* monoclinic Ba2BiO6Sb, +3% uniaxial strain along [100], other dimensions held: GGA-PBEsol static εr 39
* antiferroelectric CKN, +4.5% shear strain between [001] and [100]: r²SCAN (remark: without LO-TO splitting) highest optical phonon frequency at Γ 2142 cm-1
* PdPtSb2Sr2 (Pc, No. 7): GGA-PBEsol E_f -0.9 eV per atom
* tetragonal AgGaS2, -1.2% uniaxial strain along [110]: GGA-PBEsol (remark: without LO-TO splitting) highest optical phonon frequency at Γ 354 cm-1 [lab value: unstrained AgGaS2 (I-42d): highest zone-centre phonon 368.3 cm⁻¹ (E(TO) mode)]
* TiMoS4 (R3m), -1.6% uniaxial strain along [1-100]: DFT-LDA D(E) averaged from about 0.2 eV below to about 0.2 eV above EF 0.280 states/eV per atom, energy relative to the unstrained structure 2.439 meV per atom, stress along the uniaxial loading direction (positive for tension) -3.027 GPa
* AgCdCuS4Si (I-4, No. 82): HISS+SOC calculated direct band gap 2.643 eV
* Ge7PbSiSn (Cm, No. 8): r²SCAN avg. distance from Sn to its 4 NNs 2.627 Å, avg. distance from Pb to its 4 NNs 2.689 Å
* ordered Mg0.2Cd0.8Se0.2S0.8 (I-4, No. 82): PBEsol+D3(BJ) (remark: doubtful: it includes the strain energy of another functional's geometry) E_f -0.8 eV per atom
* ε1-Cu3Ge (Pmmn, No. 59), -1% uniaxial strain along [001]: GGA-PBEsol D(E) averaged from about 0.2 eV below to about 0.2 eV above EF 0.270 states/eV per atom, energy relative to the unstrained structure 0.357 meV per atom, stress along the uniaxial loading direction (positive for tension) -1.122 GPa
* ordered Ta0.5Nb0.5Al3 (P4/mmm, No. 123): r²SCAN lowest zone-center optical phonon frequency (negative if imaginary) -184.1 cm-1
* HgMg2ZnSeTe3 (Amm2): DFT-LDA E_f -0.6 eV per atom
* RbSe2Ta (P-6m2, No. 187): r²SCAN harmonic mean of the directional hole effective masses 0.568 m_e
* Al2Cu2NbPd2Ti (P-4m2, No. 115): GGA-PBEsol calculated band gap 0.0 eV
* ordered Cs0.5Na0.5MgSb0.25As0.75 (I4mm, No. 107): r²SCAN harmonic mean of the directional hole effective masses 0.593 m_e, maximum phonon frequency at Γ (simulation cell) 338.1 cm-1, formation energy referenced to the P4mm phases of CsNaMg2Sb2 and CsNaMg2As2 -6.246 meV per atom
* N2RuSr2 (I4/mmm, No. 139): PET-MAD-S 1.6 (machine-learned potential) V/N 19 Å³/atom
* Zr2Tl (I4/mmm): rSCAN D(E) averaged from about 0.2 eV below to about 0.2 eV above EF 0.742 states/eV per atom, ⟨vF⟩ 3.602 10⁵ m/s
* Se2Te (C2, No. 5): rVV10 (remark: without LO-TO splitting) highest optical phonon frequency at Γ 167 cm-1
* CsK3Cl4 (Cmmm), +3% biaxial strain in the (010) plane: GGA-PBEsol energy relative to the unstrained structure 7.042 meV per atom, mean biaxial stress (tension positive) 1.032 GPa
* AsCa2NaO (P4/mmm, No. 123), on the lattice of NaCa2SbO: HSE calculated band gap 1.8 eV
* InAsO4 (I-4): SevenNet-0 (machine-learned potential) V/N 20 Å³/atom
* NiRhRu2 (P2/m, No. 10): SevenNet-l3i5 (machine-learned potential) (remark: without LO-TO splitting) highest optical phonon frequency at Γ 223 cm-1
* Rh2FeGa (P4/mmm): r2SCAN+rVV10 V/N 13 Å³/atom
* NaRbS2Zn (C2/c, No. 15), +5.4% shear strain between [010] and [100]: GGA-PBEsol static εr 10
* Al4Ti5Zn (P4/mmm, No. 123): r²SCAN V/N 16 Å³/atom